{"formula": "LiBSiO4", "sg": "I-4", "xc": "SevenNet-0 (machine-learned potential)", "ΔE_f [eV atom⁻¹]": -2.61}
{"formula": "half-Heusler ErPtBi", "xc": "MACE-MPA-0 (machine-learned potential)", "V/N [A^3/atom]": 24.9}
{"formula": "W2MoGeSi5", "sg": "Cm", "case": "uniaxially strained by +1.5% along [001]", "xc": "SevenNet-0 (machine-learned potential)", "V/N [A^3/atom]": 14.0}
{"formula": "ordered W0.5Mo0.5Se2", "sg": "P-6m2", "case": "+2% biaxial strain parallel to (0001)", "xc": "GFN1-xTB (tight binding)", "remark": "doubtful: it relaxed to a cell whose proportions differ from the given one's by over 8%", "V/N [A^3/atom]": 20.0}
{"formula": "PbI2", "case": "sheet", "xc": "DFT (PBE)", "remark": "without LO-TO splitting", "highest-frequency Γ mode without LO–TO splitting [cm⁻¹]": 118}
{"formula": "Li2AgAuPd2O4", "sg": "Pmm2", "case": "-1% biaxial strain in the (100) plane", "xc": "DFT (PBE)", "strain-induced change in total energy [meV atom⁻¹]": 1.344, "average in-plane stress (tensile positive) [GPa]": -1.427}
{"formula": "half-Heusler HfPtGe", "xc": "DFT-LDA", "average electron effective mass [m_0]": 1.02}
{"formula": "ordered Zr0.5Hf0.5Si2", "sg": "F222", "xc": "PET-OMat-S (machine-learned potential)", "isotropic shear modulus μ (Hill approximation) [GPa]": 83.93, "Young's modulus (Voigt–Reuss–Hill average) [GPa]": 205.3}
{"formula": "Sn3Ge4Se4Te3", "sg": "R3m", "case": "+2.4% biaxial strain in the (0001) plane, other dimensions held", "xc": "DFT (PBEsol)", "nearest-neighbor distance averaged over all atoms [angstrom]": 2.870, "shortest Ge–X distance (X in the first shell) [angstrom]": 2.763, "maximum first-shell bond length around germanium [angstrom]": 3.120}
{"formula": "rock-salt SiC", "sg": "Fm-3m", "xc": "DFT (PBE)", "bulk modulus K [GPa]": 247, "experiment": "SiC (phase not stated): bulk modulus 226 GPa (ceramic, ultrasonic pulse-echo)"}
{"formula": "Mg3Sn", "sg": "Pm-3m", "xc": "PET-OMAD-S (machine-learned potential)", "remark": "without LO-TO splitting", "highest-frequency Γ mode without LO–TO splitting [cm⁻¹]": 250}
{"formula": "HfPtS4", "sg": "P2/m", "xc": "PET-OMat-S (machine-learned potential)", "remark": "doubtful: it includes the strain energy of another functional's geometry", "ΔE_f [eV atom⁻¹]": -0.88}
{"formula": "MnCuZnAl", "sg": "P4mm", "case": "under 8 GPa pressure", "xc": "WC", "theoretical bandgap energy [eV]": 0.00}
{"formula": "Sr2ZrSnO6", "sg": "I4/m", "case": "+2.25% biaxial strain in the (001) plane, other dimensions held", "xc": "DFT (PBEsol)", "average electron effective mass [m_0]": 0.50}
{"formula": "Co2NiSi6", "sg": "I4/mmm", "case": "uniaxially strained by -1% along [100]", "xc": "DFT-LDA", "electronic DOS in a window of about ±0.2 eV centered on the Fermi energy [states/eV per atom]": 0.238, "strain-induced change in total energy [meV atom⁻¹]": 0.895, "axial stress under uniaxial loading (tensile positive) [GPa]": -2.312}
{"formula": "PbCdTe2", "sg": "R3m", "xc": "revPBE", "V/N [A^3/atom]": 43.6}
{"formula": "WNiSi4", "sg": "C2/m", "xc": "MS2", "electronic DOS in a window of about ±0.4 eV centered on the Fermi energy [states/eV per atom]": 0.281}
{"formula": "CsCuFeF6", "sg": "C2/c", "xc": "PBE+U", "cell parameter a [angstrom]": 10.27, "b lattice parameter [angstrom]": 10.79, "lattice constant c [angstrom]": 7.237, "β (conventional cell) [°]": 132.3}
{"formula": "TiN", "sg": "P-6m2", "xc": "PET-OMat-S (machine-learned potential)", "bulk modulus K [GPa]": 260, "experiment": "TiN (rock-salt, Fm-3m): bulk modulus 318 GPa"}
{"formula": "ordered W0.25Mo0.75Te2", "sg": "Pmm2", "xc": "rev-vdW-DF2", "V/N [A^3/atom]": 25.7}
{"formula": "GdY4Zn5", "sg": "P4/mmm", "xc": "PBE+U", "cell parameter a [angstrom]": 3.589, "lattice constant c [angstrom]": 17.90}
{"formula": "Y2Mg3Ag5", "sg": "Amm2", "case": "same cell size and shape as Y2Mg3Cd5", "xc": "DFT (r2SCAN)", "nearest-neighbor distance averaged over all atoms [angstrom]": 2.837, "first-shell ⟨d⟩ at the Ag site [angstrom]": 2.872}
{"formula": "CaC2-type strontium carbide", "xc": "DFT (PBE)", "ρ [g/cm^3]": 3.194, "nearest-neighbor distance averaged over all atoms [angstrom]": 1.767, "cell parameter a [angstrom]": 4.128, "lattice constant c [angstrom]": 6.813, "first-shell ⟨d⟩ at the C site [angstrom]": 1.263, "experiment": "density 3.19 g/cm³ (pycnometry), a = 4.11, c = 6.68 Å (tetragonal)"}
{"formula": "Al2PAs", "sg": "R3m", "xc": "GW (G₀W₀@PBE)", "theoretical minimum direct energy gap [eV]": 2.985}
{"formula": "Na4TeO5", "sg": "P-1", "case": "+1.2% biaxial strain in the (001) plane", "xc": "DFT (PBEsol)", "strain-induced change in total energy [meV atom⁻¹]": 1.127, "average in-plane stress (tensile positive) [GPa]": 1.423}
{"formula": "La2AuGe3Si3", "sg": "Amm2", "case": "under 4 GPa pressure", "xc": "DFT (PBE)", "V/N [A^3/atom]": 21.2}
{"formula": "indium oxide", "sg": "R-3", "xc": "DFT (PBE)", "V/N [A^3/atom]": 13.9, "experiment": "In2O3 (R-3c): volume 12.61 Å³/atom (diffraction)"}
{"formula": "Li2ClI", "sg": "R-3m", "case": "-1.2% biaxial strain in the (10-10) plane", "xc": "HSE06@PBE", "theoretical minimum direct energy gap [eV]": 4.228}
{"formula": "TaHf2C3", "sg": "P-3m1", "case": "on the lattice of TaNb2C3", "xc": "MS2", "theoretical bandgap energy [eV]": 0.00}
{"formula": "CuPt-ordered GaP0.5As0.5", "case": "+1.5% biaxial strain parallel to (0001)", "xc": "DFT (PBE)", "cell parameter a [angstrom]": 4.037, "lattice constant c [angstrom]": 19.37, "ρ [g/cm^3]": 4.469, "nearest-neighbor distance averaged over all atoms [angstrom]": 2.425, "shortest P–X distance (X in the first shell) [angstrom]": 2.387, "maximum first-shell bond length around phosphorus [angstrom]": 2.446}
{"formula": "strontium hafnate", "sg": "Imma", "case": "-1.5% biaxial strain parallel to (001)", "xc": "DFT (PBE)", "maximum first-shell bond length around oxygen [angstrom]": 2.093, "ε_⊥ (normal to the (001) plane) [%]": 0.953}
{"formula": "MgAg2GeTe4", "sg": "I-4", "case": "-1.6% biaxial strain parallel to (001)", "xc": "PET-MAD-S 1.6 (machine-learned potential)", "V/N [A^3/atom]": 31.6}